First-principles data

CoAgSn4 [P4/mmm, no. 123] / PET-OMat-S (machine-learned potential) / volume: 23.2 Å³ per atom
NbAs2 [C2/m, no. 12] / rev-vdW-DF2 (remark: without LO-TO splitting) / top optical phonon: 281 cm⁻¹ [expt.: highest zone-centre phonon 300 cm⁻¹ (monoclinic, single crystal, 10 K, polarized Raman scattering)]
YSF [Pnma, no. 62] / LDA / calculated smallest direct gap: 3.154 eV
Sc2HfCu [P4/mmm, no. 123], uniaxially strained by +0.5% along [001] / HSE06 (remark: without LO-TO splitting) / top optical phonon: 180 cm⁻¹
CaLa2CuAl3Ge2 [Amm2, no. 38] / AM05 / volume: 21.3 Å³ per atom
BaAuSn [P-6m2] / PBEsol / elastic constant C13: 36.89 GPa / elastic constant C33: 31.98 GPa / elastic constant C44: 24.78 GPa / Poisson's ratio (Hill average): 0.301 / longitudinal speed of sound in a polycrystal: 2.810 km/s / transverse speed of sound in a polycrystal: 1.498 km/s
NbW3 [Immm, no. 71], P = 6 GPa / optB86b-vdW / density of states within about 0.2 eV of the Fermi level: 0.390 states/eV per atom / mean Fermi velocity: 7.922 10⁵ m/s
Sn2Si2CGe3 [Amm2, no. 38] / HSE06 (remark: doubtful: the k-mesh, or the interpolation on it, may be too coarse) / density of states within about 0.2 eV of the Fermi level: 0.068 states/eV per atom
Ca6ZrSe8 [Fm-3m, no. 225] / PET-OMat-S+D3(BJ) (machine-learned potential) / volume: 26.4 Å³ per atom
Zn4STe3 [R3m] / PBEsol / lowest optical phonon at the zone centre (negative if imaginary): 34.58 cm⁻¹
RuAl [I41/amd, no. 141] / r2SCAN / calculated band gap: 0.00 eV [expt.: RuAl (Pm-3m): band gap 0 eV (metallic, no gap)]
Ti4Pt3NiGe4 [R3m, no. 160] / r2SCAN / mean electron mass: 2.23 electron masses
ordered Ga0.25Al0.25In0.5Sb0.25As0.75 [Pmm2, no. 25] / r2SCAN / energy of formation: -0.39 eV per atom
TaAu4 [C2/m, no. 12] / r2SCAN / density of states within about 0.4 eV of the Fermi level: 0.604 states/eV per atom / shear modulus (Hill average): 24.71 GPa / Young's modulus (Hill average): 70.94 GPa / highest zone-centre vibration of the computed cell: 151.2 cm⁻¹ / Poisson's ratio (Hill average): 0.435 / longitudinal speed of sound in a polycrystal: 3.408 km/s
Sc2NiSb [Amm2, no. 38] / HSE06 / calculated band gap: 0.00 eV
PdNi2Ga [P4/mmm, no. 123], in the PdNi2Al lattice / HSE06 / density of states within about 0.2 eV of the Fermi level: 0.238 states/eV per atom / spin polarisation near the Fermi level: 4.66 % / largest spin moment on one atom: 0.767 μB
VMn2Cd [Cmmm] / PBEsol+DMFT / largest lasting moment of a d shell in the paramagnet: 2.885 μB / largest instantaneous moment of a d shell: 3.250 μB
ordered Cd0.4Zn0.6Se0.6Te0.4 [R3m, no. 160] / r2SCAN / hole mass (harmonic mean over directions): 0.288 m_e
Zr4GaSnC2 [P-6m2] / PBEsol (remark: without LO-TO splitting) / top optical phonon: 578 cm⁻¹
InCu2Sn4 [R-3m, no. 166], in the AgCu2Sn4 lattice / r2SCAN (remark: without LO-TO splitting) / top optical phonon: 175 cm⁻¹
Ga7AlS8 [P3m1], +1% uniaxial strain along [11-20], other dimensions held / PET-MAD-S 1.6+D3(BJ) (machine-learned potential) / energy relative to the unstrained cell: 0.829 meV/atom / uniaxial stress, positive in tension: 1.198 GPa
TiIn [Pnma, no. 62] / r2SCAN / density: 7.044 g/cm³ / mean distance to the nearest neighbour: 2.853 Å / lattice constant a: 5.503 Å / lattice constant b: 4.852 Å / lattice constant c: 5.745 Å / mean distance from the In site to its 2 nearest neighbours: 2.863 Å
La2GaSi [Pmc21, no. 26] / HSE06 / calculated band gap: 0.00 eV
Ba2Bi2O2S3 [C2/m], -2.25% biaxial strain in the (100) plane / PBEsol / static permittivity: 32.5